Calculated properties

When TaRuAl (I4mm) is calculated with DFT-r2SCAN, the average volume per atom is 15.2 Å3/atom.

We ran mBEEF on cubic V2MoRe (F-43m, cubic) and found that its average volume per atom is 13.9 Å3/atom.

We ran DFT (LDA) on orthorhombic TaMoAs2 (Imm2, orthorhombic) ((100)-plane biaxial strain: -2%) and found that its average volume per atom is 15.9 Å3/atom.

When orthorhombic NbAl (Cmcm, orthorhombic) is calculated with RPA@r²SCAN, the formation energy is -0.28 eV/atom.

When ZnGa2O4 (Fd-3m) is measured, the Young's modulus is 227 GPa (polycrystal). We ran DFT-PBEsol on orthorhombic zinc gallate (Imma, orthorhombic) and found that its G_VRH is 80.15 GPa, its Hill-averaged Young's modulus is 211.4 GPa, its Voigt-Reuss-Hill Poisson ratio ν_VRH is 0.319, its aggregate compressional wave velocity VP is 6.979 km s⁻¹ and its transverse acoustic velocity vT in polycrystalline form is 3.598 km s⁻¹.

We ran DFT-HSE06 on monoclinic ordered In0.2Ga0.6Al0.2As0.4Sb0.6 (Cm, monoclinic) (remark: without LO-TO splitting) and found that its highest-frequency Γ mode without LO–TO splitting is 331 cm-1.

As measured, unstrained CdSnAs2 (I-42d) has a band gap of 0.26 eV. We ran DFT-r2SCAN on chalcopyrite CdSnAs2 (I-42d) (-1% biaxial strain in the (100) plane) and found that its calculated band gap is 0.00 eV.

When full-Heusler VRu2Si (under an applied pressure of 10 GPa) is calculated with DFT (LDA) (remark: not the ground state), the magnetic moment is 0.14 μB per atom.

When tetragonal ordered Sn0.5Si0.5O2 (I-4, tetragonal) is calculated with RPA@r²SCAN, the formation energy is -2.25 eV/atom.

We ran DFT (LDA) on tetragonal CaCo2Si2 (I4/mmm, tetragonal) (+1% strain applied along the [110] axis) and found that its calculated band gap is 0.00 eV.

We ran PET-MAD-S 1.6 (machine-learned potential) on rhombohedral Mg3Pb4S7 (R-3m, rhombohedral) (remark: without LO-TO splitting) and found that its highest-frequency Γ mode without LO–TO splitting is 329 cm-1.

We ran DFT (LDA) on K2Na2HgAs2 (R-3m) and found that its C33 is 59.44 GPa, its C44 is 1.18 GPa, its Voigt-Reuss-Hill Poisson ratio ν_VRH is 0.388, its aggregate compressional wave velocity VP is 2.818 km s⁻¹, its transverse acoustic velocity vT in polycrystalline form is 1.206 km s⁻¹ and its θD^el is 129.6 K.

We ran SCAN on hexagonal FrInTe2 (P6_3/mmc, hexagonal) and found that its hole conductivity effective mass (directional harmonic mean) is 0.498 m₀.

When orthorhombic WRu2Ir (Ama2, orthorhombic) is calculated with DFT-HSE06, the formation energy is -0.30 eV/atom.

When monoclinic ordered Ba0.5Ca0.5As6 (Pm, monoclinic) is calculated with TPSS (remark: doubtful: it includes the strain energy of another functional's geometry), the formation energy is -0.21 eV/atom.

When trigonal In2Ga4As3Sb3 (P3m1, trigonal) is calculated with PET-OMat-S+D3(BJ) (machine-learned potential), the G_VRH is 28.03 GPa, the Hill-averaged Young's modulus is 71.59 GPa, the C11 is 96.80 GPa, the C12 is 35.32 GPa, the C13 is 28.12 GPa and the C33 is 105.4 GPa.

We ran DFT-r2SCAN on tetragonal LaSi2TaO8 (I-4m2, tetragonal) and found that its hole conductivity effective mass (directional harmonic mean) is 1.249 m₀.

Experimentally, SrSe (NaCl type, Fm-3m) has an optical gap of 3.73 eV (300 K, absorption edge). We ran MS-PBEl on SrSe (R3m) and found that its calculated band gap is 2.78 eV.

We ran DFT-r2SCAN on orthorhombic Cu2MnZrS4 (Fmm2, orthorhombic) and found that its hole conductivity effective mass (directional harmonic mean) is 1.566 m₀, its G_VRH is 16.68 GPa, its Hill-averaged Young's modulus is 46.54 GPa, its largest single-site spin moment (m_max) is 4.261 μB, its Voigt-Reuss-Hill Poisson ratio ν_VRH is 0.395 and its aggregate compressional wave velocity VP is 4.843 km s⁻¹.

We ran MACE-MPA-0 (machine-learned potential) on tetragonal ordered RuNiGe0.5Si0.5 (P4mm, tetragonal) (remark: without LO-TO splitting) and found that its highest-frequency Γ mode without LO–TO splitting is 311 cm-1.

When MnGa2S2Se2 (P1) is calculated with r²SCAN+rVV10, the magnetic moment is 0.71 μB per atom.

When HfTiZn4 (Pmmm) is calculated with DFT-PBEsol (remark: without LO-TO splitting), the highest-frequency Γ mode without LO–TO splitting is 261 cm-1.

We ran MS-B86bl on hexagonal gallium(III) phosphide (P-6m2, hexagonal) and found that its near-Fermi-level density of states (DOS, window half-width ≈ 0.2 eV) is 0.377 states/eV per atom, its mean magnitude of the group velocity on the Fermi surface is 10.97 10⁵ m/s and its energy difference ΔE with respect to the zincblende phase is 583.2 meV atom⁻¹.

We ran DFT-r2SCAN on L12 Pt3In (Pm-3m) and found that its lowest zone-centre optic mode frequency (negative when imaginary) is 98.94 cm-1, its total EPC strength λ is 0.434 and its electron mean free path (EMFP) at 300 K is 5.457 nm.